DFT results

KBBr4 (I41/a) was studied in r²SCAN+rVV10, where its E_form equals -1.0 eV/atom.
Cu2ZrBr6 (R-3) was studied in r²SCAN+D4, where its crystallographic density Dx equals 4.72 g/cm³.
Within r2SCAN, VFeGe (F-43m) is found to have a magnetic moment per atom of 0.3 μB per atom.
Within HSE06+D3, ordered Ta0.5Nb0.5O2Br (Pm) is found to have a theoretical smallest direct band-gap energy Eg,dir of 2.59 eV, a crystallographic density Dx of 6.18 g/cm³ and a formation energy with respect to competing phases of 1 meV per atom.
Within r2SCAN, rubidium auride (RbAu) (Pm-3m) is found to have a crystallographic density Dx of 6.82 g/cm³ and a cohesive energy (E_coh) of 2.39 eV/atom. In experiments on RbAu (Pm-3m), the density is 6.78 g/cm³ (CsCl type).
ordered Hg0.5Cd0.5CrO4 (C2/m) was studied in G0W0 with spin-orbit coupling, where its theoretical band gap Eg equals 3.5 eV.
KLi2BN2 (I4/mmm) was studied in HSE06, where its magnetic moment per atom equals 0.0 μB per atom.
Within PBEsol, harmonic, K4MgSb2 (R-3m) (element: K) is found to have a lowest optical phonon frequency at Γ (PBEsol, negative if imaginary) of 27 cm-1, an ω_max(Γ) (PBEsol, no NAC) of 366 cm-1, a PBEsol-calculated frequency of the lowest-lying cell-doubling phonon (negative for an unstable mode) of 15 cm-1, a GGA-PBEsol frequency of the leading phonon instability (negative, 0 if absent) of 0 cm-1, an ω_max (PBEsol phonons) of 373 cm-1 and a ⟨ωph⟩ from PBEsol of 99 cm-1.
neodymium tetraboride (NdB4) (P4/mbm) was studied in r²SCAN+rVV10, where its E_form equals -0.6 eV/atom. In the lab, NdB4 (P4/mbm) shows a formation enthalpy of -266 kJ/mol (give or take 0.016, at 298 K).
Within r2SCAN, Li2CaPt2 (I4/mmm) is found to have a V/N of 18 Å³ per atom.
RbBiMo2O8 (Pccm) was studied in r2SCAN, where its smallest vertical gap to the next band up among states near the conduction band edge equals 0.00 eV, its closest approach in energy of the top valence band to the next lower band around the VBM equals 0.47 eV, its magnitude of the exchange splitting of the conduction band edge equals 0.00 eV and its splitting between the spin-up and spin-down valence band maxima equals 0.00 eV.
Within r2SCAN, Ag2Ta3TeS6 (Amm2) is found to have a spectral width of the transparent region above the lowest plasmon frequency of 0.47 eV, a photon-energy span of the hyperbolic band of 0.13 eV, a chroma C* of 6, a CIE 1976 lightness (L*) of 64, a CIE a* of 4 and a CIE b* of -5.